Computed values

When Nb3CN2 (C2/m) (-0.75% biaxial strain in the (001) plane) is calculated with PET-OMAD-S (machine-learned potential), the energy relative to the unstrained cell is 1.905 meV/atom and the mean in-plane stress, positive in tension is -3.906 GPa.
When NbZr2O6 (I4/mmm) (+3.6% biaxial strain in the (110) plane) is calculated with PBEsol, the strain normal to the (110) plane is -1.657 %.
When the silver copper chloride Ag3Cu2Cl5 (C2/m) (-3% biaxial strain in the (010) plane) is calculated with PBE+U, the calculated band gap is 1.13 eV.
When the Ag-Pb compound Ag2Pb (Fm-3m) is calculated with PBE, the volume is 25.5 Å³ per atom.
When the magnesium zirconium titanium oxide MgZrTiO5 (Amm2) (+4.5% shear strain between [100] and [010]) is calculated with r2SCAN, the calculated band gap is 3.43 eV.
We ran MACE-MPA-0 (machine-learned potential) on K2SeBr6 (Fm-3m) (at 3 GPa) and found that its volume is 30.0 Å³ per atom. In the lab, K2SeBr6 (Fm-3m) at ambient pressure shows a volume of 30.91 Å³/atom (diffraction).
When Na2CoGeO4 (Pmn21) is calculated with PBEsol, the net moment is 0.38 μB per atom.
We ran PBEsol on NbTaN2 (P-3m1) and found that its energy of formation is -1.15 eV per atom.
We ran optB88-vdW on B2NAs (Cmm2) and found that its energy of formation is 0.04 eV per atom.
When chalcopyrite AgGaSe2 (I-42d) (-2.4% biaxial strain in the (001) plane) is calculated with PBEsol, the volume is 23.9 Å³ per atom. In experiments on unstrained AgGaSe2 (I-42d), the volume is 24.42 Å³/atom (diffraction).
When the zirconium silver copper silicide Zr2AgCuSi4 (P-4m2) (+0.5% uniaxial strain along [110]) is calculated with PBEsol, the volume is 15.9 Å³ per atom.
We ran PBEsol on the lead tin titanium oxide Pb2SnTiO6 (P4mm) (at 6 GPa) and found that its lattice constant a is 3.957 Å, its lattice constant c is 7.999 Å, its density is 8.974 g/cm³, its mean distance to the nearest neighbour is 2.071 Å, its shortest distance from Sn to its first shell of neighbours is 1.993 Å and its longest distance from Sn to its first shell of neighbours is 2.161 Å.